[r2SCAN+rVV10] Sb1 Se3 Y1 [P2_1/m]: shear modulus = 16 GPa, Young's modulus = 41 GPa
[r2SCAN+rVV10] Hf2 Sb1 Sc1 [Cmcm]: energy of formation = -0.61 eV per atom
[RPBE] Bi5 In5 Sn2(31-3) [C2/m] (remark: on (31−3), C nearest to In, O to In and Sn): energy of CO2's fragments side by side in RPBE = 1.17 eV
[r2SCAN, against HSE06's band edges] O24 Pb8 Ti3 Zr5 [Pm], zirconium-site indium: peak of the defect's emission = 2.51 eV, defect's classical barrier to capture = 1.80 eV
[r2SCAN+rVV10] Bi1 Gd1 S3 [Pnma]: energy of formation = -1.39 eV per atom
[r2SCAN+rVV10] As1 Sb2 Se2 [C2/m]: density = 5.95 g/cm³, energy above competing phases = -4 meV/atom, cohesive energy = 3.01 eV/atom
[r2SCAN+rVV10] BaAu2SiSe4 [C2221]: density = 6.83 g/cm³, energy above competing phases = 17 meV/atom, cohesive energy = 4.04 eV/atom
[the study of a defect (r2SCAN, against HSE06's band edges)] Hf3 O8 Sr2 [C2/m], copper interstitial defect: defect's formation energy in mid-gap, under the growth that favours it = 1.51 eV, mid-gap cost of interstitial Cu from its element = 1.51 eV
[DFT (r2SCAN)] Cu2 Si2 Sr1 [I4/mmm]: bulk modulus = 92 GPa
[DFT (r2SCAN)] Ce1 Ga4 [Imma]: mean energy of a set of vacancies = 0.96 eV
[DFT (r2SCAN)] Al1 Ca10 Nb1 O50 Si10 Ti8 [P-1]: density = 3.58 g/cm³, energy above competing phases = 2 meV/atom, cohesive energy = 6.52 eV/atom
[r2SCAN+rVV10] Cd2GaBi5 [Cm]: energy of formation = 0.11 eV per atom
[r2SCAN+rVV10] Ge3AsTe6 [P21/m]: energy of formation = 0.04 eV per atom
[DFT (r2SCAN)] MoS2 [P63/mmc]: shear modulus = 29 GPa, Young's modulus = 71 GPa [observed: Young's modulus 200 GPa (bulk, approximate)]
[DFT (r2SCAN)] La2 Pd5 Zn5 [Pmmm], neutral missing zinc atom: change of the net moment by a vacancy = 0.00 μB
[DFT (r2SCAN)] Ag1 Cu4 Zr1 [F-43m]: shear modulus = 70 GPa, Young's modulus = 181 GPa
[RPBE] As2 Ge3 Te6(0001) [R-3m]: adsorption energy of CO by RPBE = -0.01 eV
[GW (G0W0 from r2SCAN)] breyite (CaSiO3): computed band gap = 7.98 eV
[an optimally tuned hybrid with spin-orbit coupling] monoclinic CaGa2O4: computed band gap = 6.08 eV
[DFT (r2SCAN)] forsterite (Mg2SiO4) [Pnma], treated as non-magnetic: energy of formation = -3.08 eV per atom [observed: Mg2SiO4 (forsterite, Pnma): formation enthalpy -2174.4 kJ/mol (298 K, assessed for consistency with phase equilibria)]
[DFT (r2SCAN)] Sc3Ni2 [R-3], (11-20) surface, no spin: surface energy = 1.38 J/m²
[DFT (r2SCAN)] Co2 Er2 Fe1 [Cmce]: volume = 17.3 Å³ per atom
[r2SCAN+rVV10] A15 Ti3Ir(221): surface energy = 2.50 J/m²
[r2SCAN+rVV10] Mg3 Se2 Te1 [P-3m1]: net moment = 0.00 μB per atom
[DFT (r2SCAN)] Ba4 O6 Zr1 [R-3c]: density = 6.05 g/cm³, energy above competing phases = 53 meV/atom, cohesive energy = 5.91 eV/atom
[DFT (PBEsol)] NiAs-type PtSn: bulk modulus = 148 GPa
[DFT (r2SCAN)] Ba2N [R-3m]: net moment = 0.00 μB per atom
[r2SCAN+rVV10] Ag1 Gd2 Si3 [Imm2]: elongation of the equilibrium shape = 1.03, flatness of the equilibrium shape = 1.15, mean surface energy of the equilibrium shape = 1.343 J/m², formation energy of a 5 nm particle = -0.449 eV per atom, sphericity of the equilibrium shape = 0.95
[r2SCAN+rVV10] In1 Se1 Y2 [Cmcm]: bulk modulus = 73 GPa
[DFT (r2SCAN)] C2 Mo2 Ti1 [C2/c]: bulk modulus = 243 GPa
[r2SCAN+D4] Bi2 Ge1 Te4 [R3m]: volume = 33.0 Å³ per atom [observed: Bi2 Ge1 Te4 (R-3m): volume 29.61 Å³/atom (diffraction)]
[DFT (r2SCAN)] Ge1 Si3 Ti2(012) [Pmmn]: surface energy = 1.51 J/m²